Calculated properties

Crystal; Space group; Case; Theory; Remark; Result; measured
Ti6RhPd; No. 200; lattice fixed to that of V6RhPd; LDA; doubtful: the average over energy may be far from the value at the Fermi level itself, and can even change the other way; electronic density of states near the Fermi level (within about 0.2 eV) 1.224 states/eV per atom; -
Ag2Ni; No. 164; -; SOGGA11; -; "electronic density of states near the Fermi level (within about 0.2 eV) 0.821 states/eV per atom; average band velocity magnitude at EF 3.822 10⁵ m/s; shear modulus (VRH average) 35.08 GPa; polycrystalline Young's modulus (Hill) 94.34 GPa; elastic stiffness coefficient c11 167.1 GPa; elastic stiffness coefficient c12 79.55 GPa"; -
TaW2Ti4Mo2; No. 12; -; PBEsol; -; electronic density of states near the Fermi level (within about 0.2 eV) 1.207 states/eV per atom; -
ZrTe; No. 187; -2.4% axial strain in the [11-20] direction; r2SCAN-L; -; "electronic density of states near the Fermi level (within about 0.2 eV) 0.152 states/eV per atom; average band velocity magnitude at EF 2.730 10⁵ m/s; strain-induced change in total energy 4.404 meV per atom; uniaxial tensile stress (negative in compression) -2.465 GPa"; -
Ag2CuIn; No. 123; -; r²SCAN; -; electronic density of states near the Fermi level (within about 0.2 eV) 0.278 states/eV per atom; -
MoCu2; No. 139; -; MS2; -; "electronic density of states near the Fermi level (within about 0.2 eV) 0.655 states/eV per atom; average band velocity magnitude at EF 5.134 10⁵ m/s"; -
1T-TaS2; -; -0.75% axial strain in the [11-20] direction; HSE06+D3(BJ); -; "electronic density of states near the Fermi level (within about 0.2 eV) 0.385 states/eV per atom; average band velocity magnitude at EF 6.766 10⁵ m/s"; -
YFe2C2; I4/mmm; -; HISS; -; electronic density of states near the Fermi level (within about 0.2 eV) 0.197 states/eV per atom; -
HfAuAg; No. 107; -; LDA; -; "electronic density of states near the Fermi level (within about 0.2 eV) 0.494 states/eV per atom; average band velocity magnitude at EF 2.392 10⁵ m/s; elastic stiffness coefficient c11 192.0 GPa; elastic stiffness coefficient c12 202.4 GPa; elastic stiffness coefficient c13 140.1 GPa; elastic stiffness coefficient c33 293.2 GPa"; -
ZnSnBi2; No. 59; +2% axial strain along [001] at fixed cross-section; r²SCAN; -; "electronic density of states near the Fermi level (within about 0.2 eV) 0.461 states/eV per atom; strain-induced change in total energy 2.673 meV per atom; uniaxial tensile stress (negative in compression) 1.496 GPa"; -
LaIr2; No. 227; -; r2SCAN+SOC; -; electronic density of states near the Fermi level (within about 0.2 eV) 0.606 states/eV per atom; -
Ag2TiN2; No. 164; -; WC; -; electronic density of states near the Fermi level (within about 0.2 eV) 0.246 states/eV per atom; -
SrPdCu4; No. 187; +1.5% biaxial strain parallel to (0001), zero out-of-plane strain; BLYP; doubtful: the k-mesh, or the interpolation on it, may be too coarse; electronic density of states near the Fermi level (within about 0.2 eV) 0.292 states/eV per atom; -
Fe3Ge; No. 221; -; r2SCAN+SOC; -; "electronic density of states near the Fermi level (within about 0.2 eV) 0.384 states/eV per atom; maximum site-projected spin moment 2.712 μB; max. abs. orbital moment on a single atom 0.054 μB"; ordered moment = 2.2 μB (for Fe, magnetization and Mossbauer spectroscopy)
Rh4NiCu; No. 156; -; LDA; -; "electronic density of states near the Fermi level (within about 0.2 eV) 1.540 states/eV per atom; spin polarization ratio near the Fermi energy -6.28 %; maximum site-projected spin moment 0.617 μB"; -
MoNbS4; P-6m2; -; rev-vdW-DF2; -; electronic density of states near the Fermi level (within about 0.2 eV) 0.457 states/eV per atom; -
V4SnC2Se; No. 187; -; r²SCAN; -; electronic density of states near the Fermi level (within about 0.2 eV) 0.671 states/eV per atom; -
Ir4HgTl3; No. 123; -; LDA; doubtful; electronic density of states near the Fermi level (within about 0.2 eV) 0.564 states/eV per atom; -
FeAlSn; No. 107; -; HSE06; -; "electronic density of states near the Fermi level (within about 0.2 eV) 0.208 states/eV per atom; spin polarization ratio near the Fermi energy -0.90 %; maximum site-projected spin moment 1.841 μB"; -
MnCo7; Fm-3m; -; OFR2; -; "electronic density of states near the Fermi level (within about 0.2 eV) 1.105 states/eV per atom; spin polarization ratio near the Fermi energy -28.34 %; maximum site-projected spin moment 2.710 μB"; -
Sc3Au4; No. 139; lattice fixed to that of Sc3Cu4; HSE03; -; electronic density of states near the Fermi level (within about 0.2 eV) 0.691 states/eV per atom; -
Au5Ag4Bi; No. 156; -; LDA; -; electronic density of states near the Fermi level (within about 0.2 eV) 0.291 states/eV per atom; -
VTe2; No. 186; -; LDA+SOC; -; "electronic density of states near the Fermi level (within about 0.2 eV) 0.826 states/eV per atom; maximum site-projected spin moment 0.633 μB; max. abs. orbital moment on a single atom 0.007 μB"; -
InTe2; P-3m1; +0.5% biaxial strain in the (10-10) plane; HSEsol; -; "electronic density of states near the Fermi level (within about 0.2 eV) 0.507 states/eV per atom; average band velocity magnitude at EF 8.203 10⁵ m/s"; -
Ag6Sn; No. 166; -; MS0; -; electronic density of states near the Fermi level (within about 0.2 eV) 0.262 states/eV per atom; -
LaFeC2; No. 9; -; TASK; -; "electronic density of states near the Fermi level (within about 0.2 eV) 0.523 states/eV per atom; spin polarization ratio near the Fermi energy -38.98 %; maximum site-projected spin moment 2.059 μB"; -
TiV2CrC4; No. 160; lattice fixed to that of ZrV2CrC4; LDA; -; "electronic density of states near the Fermi level (within about 0.2 eV) 0.618 states/eV per atom; spin polarization ratio near the Fermi energy 15.19 %; maximum site-projected spin moment 0.987 μB"; -
SmSF; P4/nmm; at 12 GPa; PBEsol; -; "electronic density of states near the Fermi level (within about 0.2 eV) 2.796 states/eV per atom; spin polarization ratio near the Fermi energy 99.62 %; maximum site-projected spin moment 5.078 μB"; -
MoNi5Al4; No. 123; (001) biaxial strain, ε = +1%; LDA; -; electronic density of states near the Fermi level (within about 0.2 eV) 0.615 states/eV per atom; -
YTi2N3; No. 139; +2% biaxial strain parallel to (001), zero out-of-plane strain; r²SCAN; doubtful: the average over energy may be far from the value at the Fermi level itself, and can even change the other way; electronic density of states near the Fermi level (within about 0.2 eV) 0.424 states/eV per atom; -
V4CuNi3; Fmm2; +1.5% biaxial strain in the (001) plane; PBEsol; -; "electronic density of states near the Fermi level (within about 0.2 eV) 1.179 states/eV per atom; strain-induced change in total energy 5.817 meV per atom; average of the two in-plane principal stresses (tension taken as positive) 5.335 GPa"; -
Ti2Sn; No. 194; (10-10) biaxial strain, ε = -2.4%; N12; -; "electronic density of states near the Fermi level (within about 0.2 eV) 0.620 states/eV per atom; strain-induced change in total energy 18.08 meV per atom; average of the two in-plane principal stresses (tension taken as positive) -6.784 GPa"; -